Simulation summary

In experiments on In0.5Al0.5P (alloy, F-43m), the smallest direct gap is 2.61 eV (film, 6e+17 carriers per cm³, p-type cladding layer in laser structure, photoreflectance). With B3PW91, we obtain for ordered In₀.₅Al₀.₅P in P4̄m2, no. 115 (+1% biaxial (001) strain at constant perpendicular cell length) a calculated band gap E_g of 2.66 eV.

With DFT-PBE, we obtain for rhombohedral chromium(III) selenide (biaxially strained by -1.2% in the (0001) plane) a (0001) out-of-plane strain of 1.055 %.

Calculations on Al₂LaO₆Y in I4̄2m, no. 121 (-0.5% strain applied along the [001] axis) with SevenNet-l3i5 (machine-learned potential) yield a mean atomic volume of 10.8 Å³/atom.

With DFT-r2SCAN, we obtain for antimony pentafluoride in P6₃/mmc, no. 194 a calculated smallest direct gap of 5.105 eV.

With DFT-PBE, we obtain for rutile hafnium oxide a lowest optical-branch frequency at the BZ center (negative for an imaginary mode) of 89.97 cm⁻¹.

Calculations on O₄PdTlY in I4mm, no. 107 with MACE-MPA-0 (machine-learned potential) yield a mean atomic volume of 13.4 Å³/atom.

Experiment gives InP (P63mc) a band gap of 1.42 eV (nanostructure, 300 K, photoluminescence). Calculations on WZ indium phosphide with PBE0+D3(BJ)+SOC yield a calculated band gap E_g of 2.17 eV.

Calculations on N₂NbV in P6̄, no. 174 with PET-OMat-S (machine-learned potential) yield a bulk modulus K of 321 GPa.

With HSE03, we obtain for ordered Sc₀.₅In₀.₁₂₅Al₀.₂₅Ga₀.₁₂₅N in P2/m, no. 10 a calculated smallest direct gap of 1.818 eV.

Calculations on h-boron nitride in P6₃/mmc, no. 194 (-1% strain applied along the [11̄00] axis) with DFT (LDA) yield a strain energy per atom of 2.499 meV/atom and a stress along the uniaxial loading direction (positive for tension) of -8.787 GPa.

With HSEsol, we obtain for a 2D slab of SeTeW a calculated smallest direct gap of 1.744 eV.

With PBE+D3(BJ), we obtain for AuBiHg₂ in F4̄3m, no. 216 a density of states N(E) averaged over approximately E_F ± 0.2 eV of 0.527 states/eV per atom and a mean magnitude of the group velocity on the Fermi surface of 7.903 10⁵ m/s.

Calculations on SeTe₂Zn₃ in P3m1, no. 156 with PET-OMAD-S+D3(BJ) (machine-learned potential) yield a bulk modulus K of 58 GPa.

With MACE-MPA-0 (machine-learned potential), we obtain for Zn2HfGeO6 in R3 an elastic stiffness c44 of 84.43 GPa, a Poisson's ratio (Voigt–Reuss–Hill average) of 0.279, a speed of sound (longitudinal, polycrystalline) of 6.191 km/s, a polycrystalline transverse sound velocity of 3.430 km/s and a Θ_D (elastic) of 513.0 K.

Calculations on CoNiSi₂ in P4/mmm, no. 123 (biaxially strained by -3.6% in the (100) plane) with DFT-PBE (remark: without LO-TO splitting) yield an ω_max(Γ) of 386 cm⁻¹.

With SevenNet-l3i5 (machine-learned potential), we obtain for PbNi3SnS2 in R-3m a bulk modulus K of 59 GPa.